Computed values

Calculations on rhombohedral ordered Ta0.4Nb0.6C in R-3m, no. 166 with PET-OMAD-S (machine-learned potential) (remark: without LO-TO splitting) yield a top zone-centre optical mode of 672 cm^-1.
With r2SCAN+rVV10, we obtain for zinc blende SnC (remark: without LO-TO splitting) a top zone-centre optical mode of 565 cm^-1.
Calculations on trigonal InBP2 in P3m1, no. 156 with PET-MAD-S 1.6 (machine-learned potential) (remark: without LO-TO splitting) yield a top zone-centre optical mode of 708 cm^-1.
With GGA-PBEsol, we obtain for rutile-type CaBr2 in P42/mnm, no. 136 (uniaxial strain ε = +2% along [110]) (remark: without LO-TO splitting) a top zone-centre optical mode of 213 cm^-1.
With r²SCAN, we obtain for eitelite Na2MgC2O6 (at a pressure of 5 GPa) (remark: without LO-TO splitting) a top zone-centre optical mode of 1477 cm^-1.
With GGA-PBEsol, we obtain for CuInO2 in R3m (remark: without LO-TO splitting) a top zone-centre optical mode of 446 cm^-1. Experiment gives CuInO2 (3-layer polytype, R-3m) a highest zone-centre phonon of 678 cm⁻¹ (powder, Raman).
Calculations on natroxalate (NaCO2) (uniaxial strain ε = +0.5% along [010]) with GGA-PBEsol (remark: without LO-TO splitting) yield a top zone-centre optical mode of 1642 cm^-1. Experimentally, unstrained NaCO2 (P21/c) has a highest zone-centre phonon of 1643 cm⁻¹ (Raman microprobe).
Calculations on orthorhombic NbW intermetallic in Cmmm, no. 65 (lattice fixed to that of VW) with GGA-PBE (remark: without LO-TO splitting) yield a top zone-centre optical mode of 300 cm^-1.
Calculations on hexagonal Ta6AlSiC4 in P-6m2, no. 187 with MACE-MPA-0 (machine-learned potential) (remark: without LO-TO splitting) yield a top zone-centre optical mode of 579 cm^-1.
Calculations on elpasolite (K2NaAlF6) (biaxially strained by +3% in the (110) plane, cell otherwise fixed) with GGA-PBEsol (remark: without LO-TO splitting) yield a top zone-centre optical mode of 563 cm^-1. As measured, unstrained K2NaAlF6 (Fm-3m) has a highest zone-centre phonon of 590 cm⁻¹ (infrared band).
Calculations on hexagonal WOTe in P-6m2, no. 187 (lattice fixed to that of WOSe) with rev-vdW-DF2 (remark: doubtful: differences from other cells or methods may come from unequal k-meshes, smearings or other settings; without LO-TO splitting) yield a top zone-centre optical mode of 675 cm^-1.
Calculations on PdMg3 in Pm-3m with PET-OMat-S (machine-learned potential) (remark: without LO-TO splitting) yield a top zone-centre optical mode of 305 cm^-1.
Calculations on orthorhombic TiSiO4 in Cmmm, no. 65 with SevenNet-l3i5 (machine-learned potential) (remark: without LO-TO splitting) yield a top zone-centre optical mode of 794 cm^-1.
With PET-OMAD-S (machine-learned potential), we obtain for TiNb2N3 in P-3m1 (remark: without LO-TO splitting) a top zone-centre optical mode of 592 cm^-1.
Calculations on trigonal ordered GaSe0.75S0.25 in P3m1, no. 156 (biaxially strained by -3.6% in the (0001) plane, cell otherwise fixed) with SevenNet-l3i5+D3(BJ) (machine-learned potential) (remark: without LO-TO splitting) yield a top zone-centre optical mode of 328 cm^-1. As measured, unstrained GaSe0.75S0.25 (alloy, P-6m2) has a highest zone-centre phonon of 324.9 cm⁻¹ (300 K, Raman scattering).
Calculations on tetragonal strontium tin lead oxide Sr2SnPbO6 in I4/m, no. 87 with MACE-MPA-0 (machine-learned potential) (remark: without LO-TO splitting) yield a top zone-centre optical mode of 671 cm^-1.
With PET-OMAD-S+D3(BJ) (machine-learned potential), we obtain for orthorhombic Ga3AlAs3Bi in Amm2, no. 38 (remark: without LO-TO splitting) a top zone-centre optical mode of 331 cm^-1.
With PET-OMat-S+D3(BJ) (machine-learned potential), we obtain for monoclinic calcium cadmium iodide CaCdI4 in C2/m, no. 12 (remark: without LO-TO splitting) a top zone-centre optical mode of 201 cm^-1.
With MACE-MPA-0 (machine-learned potential), we obtain for tetragonal strontium titanium bismuth oxide Sr2TiBiO6 in P4/mmm, no. 123 (remark: without LO-TO splitting) a top zone-centre optical mode of 702 cm^-1.
With MACE-MPA-0 (machine-learned potential), we obtain for trigonal molybdenum tin silicide MoSnSi in P3212, no. 153 (-2% (0001) biaxial strain) (remark: without LO-TO splitting) a top zone-centre optical mode of 271 cm^-1.
With GGA-PBEsol, we obtain for a freestanding sheet of tin sulfide SnS (remark: without LO-TO splitting) a top zone-centre optical mode of 298 cm^-1.
With SevenNet-l3i5 (machine-learned potential), we obtain for orthorhombic ordered Sn0.5Si0.5O2 in Pmma, no. 51 (remark: without LO-TO splitting) a top zone-centre optical mode of 1097 cm^-1.
Calculations on orthorhombic Si2N2O in Cmc21, no. 36 (at a pressure of 4 GPa) with GGA-PBEsol (remark: without LO-TO splitting) yield a top zone-centre optical mode of 1067 cm^-1.
With PET-OMAD-S (machine-learned potential), we obtain for Mo6TiPt in Pm-3 (remark: without LO-TO splitting) a top zone-centre optical mode of 275 cm^-1.